| crystal | space group | system | functional | remark | V/N [Å^3/atom] | measured |
|---|---|---|---|---|---|---|
| orthorhombic ordered Sr0.5Ca0.5Pd2P2 | Cmmm, orthorhombic | - | PET-OMAD-S (machine-learned potential) | - | 16.7 | - |
| trigonal InN3ScY | P3m1, trigonal | - | LAK | - | 13.2 | - |
| rhombohedral BaCO3 | R3m, rhombohedral | uniaxial [0001] strain of +1.5% | DFT-PBEsol | - | 14.9 | unstrained BaCO3 (Pnma): volume = 15.19 Å³/atom (diffraction) |
| low cristobalite (O2Si) | - | - | DFT-PBEsol | doubtful | 15.0 | volume = 14.27 Å³/atom (diffraction) |
| rock-salt ClLi | Fm-3m, cubic | - | PET-OMat-S (machine-learned potential) | - | 17.0 | volume = 17.00 Å³/atom (diffraction) |
| AlB2-type B2Sc | - | at p = 1.5 GPa | DFT-PBE | - | 9.9 | B2Sc (P6/mmm) at ambient pressure: volume = 10.08 Å³/atom (diffraction) |
| B2 RhAl | Pm-3m | - | LAK | - | 13.6 | - |
| cubic Li3Sb | - | uniaxial [111] strain of +1% | DFT (LDA) | - | 16.5 | unstrained Li3Sb (Fm-3m): volume = 17.75 Å³/atom (diffraction) |